Computed values

## tetragonal UAsS [#129]
HSE12s results
calculated Eg: 0.00 eV
expt.: band gap = 0 eV (a metal, no gap)

## orthorhombic La₂ZrTiSiGe [#17], 1 + 1 superlattice
MACE-MPA-0 (machine-learned potential) results
volume: 23.7 Å3/atom